KAgF4 (I4/mcm): theory against experiment

### Lattice constant a
| source | value | notes |
|---|---|---|
| lab | 5.847 Å | diffraction |
| lab | 5.9 Å | powder diffraction |
| DFT (PBEsol) | 5.874 Å | calculated |
| HSE06 hybrid DFT | 5.99 Å | calculated |